compound & space group & functional & average volume per atom [A^3/atom] & experimental value \\
\hline
tetragonal Zn$_{2}$Pt$_{3}$ & P4/mmm & r2SCAN & 14.4 & - \\
SrCa2Zn5Ga4 & C2 & PET-OMat-S (machine-learned potential) & 20.2 & - \\
Zr2Al3 & Fdd2 & r2SCAN & 18.6 & - \\
TbZn3 & Pnma & SevenNet-l3i5 (machine-learned potential) & 18.7 & - \\
monoclinic Y$_{6}$C$_{2}$NTe$_{3}$ & C2/m & PBEsol & 21.1 & - \\
trigonal NbZnF$_{6}$ & P312 & SevenNet-0 (machine-learned potential) & 13.8 & - \\
monoclinic Ag$_{3}$I$_{2}$ClBr$_{6}$ & C2/m & PET-OMAD-S (machine-learned potential) & 29.1 & - \\
Nb3In & Pm-3n & WC & 18.3 & volume 18.64 Å³/atom (diffraction) \\